Experimentally, AuSn (P63/mmc) has a = 4.32 Å (NiAs type). LAK gives δ-AuSn a unit cell dimension a of 4.472 Å and a c of 5.817 Å. When CoP2 (P21/c) is measured, a = 5.55, b = 5.54, c = 5.61 Å (powder, on the paper's own axes). r²SCAN+D4 predicts that CoP2 (P2_1/c) has a unit cell dimension a of 5.501 Å, a cell parameter along the b axis of 5.506 Å, a c of 5.569 Å and a β angle of 114.42 deg. Experimentally, InSb (F-43m) has a = 6.479 Å (298 K). LAK gives InSb-I a unit cell dimension a of 6.712 Å. Experimentally, EuTiO3 (Pm-3m) has a = 3.905 Å (cubic perovskite). HSEsol predicts that EuTiO3 (Pm-3m) has a unit cell dimension a of 3.862 Å. MS2 gives NbBr5 (P-1) a unit cell dimension a of 6.835 Å, a cell parameter along the b axis of 7.409 Å, a c of 9.936 Å, an α of 109.57 deg, a β angle of 90.93 deg and an interaxial angle gamma of 116.03 deg. As measured, CePO4 (P21/c) has b = 7.025 Å (powder X-ray diffraction, on the paper's own axes). vdW-DF3-opt2 gives CePO4 (P21/c) a unit cell dimension a of 6.470 Å, a cell parameter along the b axis of 7.025 Å, a c of 8.213 Å and a β angle of 126.42 deg. Experiment gives LaAl2 (Fd-3m) a = 8.149 Å (powder XRD). DFT (PBEsol) predicts that cubic Laves phase LaAl2 (Fd-3m) has a unit cell dimension a of 8.060 Å. r²SCAN0 predicts that Pb2O3 (P2_1/c) has a unit cell dimension a of 7.556 Å, a cell parameter along the b axis of 5.610 Å, a c of 7.832 Å and a β angle of 113.10 deg.